Computed values

* SbAgSn2In2 (P-6m2): DFT-PBEsol (remark: doubtful: it includes the strain energy of another functional's geometry) enthalpy of formation 0.09 eV/atom
* Al2ScB5N8 (Cm): DFT-r2SCAN enthalpy of formation -1.02 eV/atom
* Al4NiCu2Ir (Pmm2): DFT (LDA) (remark: doubtful: it includes the strain energy of another functional's geometry) enthalpy of formation -0.51 eV/atom
* M'-TaYO4: DFT-PBEsol enthalpy of formation -3.37 eV/atom; vs experiment: formation enthalpy -2067 kJ/mol, or -3.571 eV/atom (M' monoclinic, powder, 298 K, oxide melt solution calorimetry with literature oxide enthalpies)